Calculated properties

RhCu [No. 187]
functional: PET-OMat-S (machine-learned potential)
average volume per atom: 13.2 Å3/atom

NaZn2 [No. 191]
functional: PBE+D3(BJ)
minimum optical phonon frequency ω_min at the Γ point (imaginary modes negative): 68.52 cm⁻¹

Ti3Ag [No. 221], +2% biaxial strain parallel to (001)
functional: PBE
average volume per atom: 17.4 Å3/atom
measured: unstrained Ti3Ag (P4/mmm): volume 17.31 Å³/atom (diffraction)

TaSi4C5 [No. 160]
functional: SCAN
remark: doubtful: it includes the strain energy of another functional's geometry
formation enthalpy: -0.15 eV/atom

AuAlOSe [No. 25]
functional: PBE+D3(BJ)
calculated E_gap: 0.00 eV

Cs2AgGaCl6 [No. 164], +2.4% [0001] uniaxial strain, lateral dimensions fixed
functional: PBE
calculated E_gap: 2.48 eV

Ge4SSeTe2 [No. 6], ordered, space group Pm, 17% unlike pairs
functional: rev-vdW-DF2
energy relative to the Pm ordering with 33% unlike pairs: 1.837 meV/atom

W2SeTe3 [No. 156], -1.6% biaxial strain parallel to (0001)
functional: PBE+D3(BJ)
minimum optical phonon frequency ω_min at the Γ point (imaginary modes negative): 28.90 cm⁻¹